Calculated properties

1. monoclinic ordered Na0.4K0.6Br [C2/m]: MACE-MPA-0 (machine-learned potential) volume 33.7 Å³/atom
2. Ba2MgCl6 [P-62m]: PBEsol volume 24.5 Å³/atom
3. Rb2CaCl2I2 [I4/mmm], +1% biaxial strain in the (001) plane: r2SCAN volume 39.0 Å³/atom
4. Nb2VAu9 [P-3m1]: MACE-MPA-0 (machine-learned potential) volume 18.1 Å³/atom
5. rhombohedral ordered Mg0.4Zn0.6O [R3m]: MACE-MPA-0 (machine-learned potential) volume 12.3 Å³/atom
6. rhombohedral copper indium telluride (CuInTe2) [R3m]: LDA volume 28.3 Å³/atom; vs lab value: CuInTe2 (I-42d): volume = 29.33 Å³/atom (diffraction)
7. orthorhombic barium thioaluminate (BaAl2S4) [Ama2]: PBEsol volume 25.6 Å³/atom
8. Mg2SiGeSe6 [R3]: PET-OMAD-S (machine-learned potential) volume 21.5 Å³/atom